First-principles data

compound	space group	case	observed	method	remark	result
NiIrSrP2	I-4m2, #119	-	-	OFR2	-	formation enthalpy -0.8 eV atom⁻¹
Hf3Sb	Pm-3n, #223	lattice parameters set to Ti3Sb values	-	HSE06	-	lowest zone-center optical phonon frequency (negative if imaginary) 105.1 cm⁻¹
ordered Sc0.5Al0.5N	P-4m2, #115	under 2 GPa pressure	-	MS0	-	cell volume per atom 12 Å3/atom
ZnSnS2	R3m, #160	under 1 GPa pressure	-	r²SCAN+rVV10	-	lowest zone-center optical phonon frequency (negative if imaginary) 44.93 cm⁻¹
CuNi7	Fm-3m, #225	-	-	optB88-vdW	-	formation enthalpy 0.0 eV atom⁻¹
CrO	P4_2/mmc, #131	-	-	r²SCAN+SOC	not the ground state	total magnetic moment per atom 1.7 μB/atom
Kr	Pm-3n, #223	under 3 GPa pressure	-	r²SCAN+D3(BJ)	without LO-TO splitting	highest phonon wavenumber at q = 0 (without LO–TO splitting) 151 cm⁻¹
Sn2CuPdHf	I-4m2, #119	-	-	LDA	-	cell volume per atom 18 Å3/atom
Ba2InSn3	Cm	-	-	PBEsol	-	polycrystalline longitudinal sound velocity 2.947 km s⁻¹; transverse sound velocity v_t of the polycrystalline aggregate 1.551 km s⁻¹; θ_D from the mean sound velocity 162.6 K
CaNbNO2	P4mm	-	-	PBEsol	-	Γ-point frequency of the computational cell's topmost phonon branch 925.7 cm⁻¹
ZnCu2SiSe2Te2	Fmm2, #42	ε_[001] = +2%, uniaxial	-	r2SCAN	-	cell volume per atom 24 Å3/atom
2H-MoTe2	P63/mmc	-1% uniaxial strain along [11-20]	unstrained MoTe2 (P63/mmc): smallest direct gap = 1.03 eV (room-temperature photoluminescence)	HSE06	-	theoretical direct band gap 1.451 eV
ScGaAl2N4	Cmmm	at 16 GPa	-	r2SCAN	-	largest Ga–ligand distance in the first coordination shell 2.038 Å; (V − V_0)/V_0 -5.558 %
BaTiRhP2	F222	-	-	HSE06	-	theoretical band gap E_g 0.0 eV
AlGaPN	Pmm2, #25	-	-	PBEsol	-	lowest zone-center optical phonon frequency (negative if imaginary) 150.8 cm⁻¹
BeB2C2	Pnnm, #58	-	-	PBEsol	-	bulk modulus B_0 170 GPa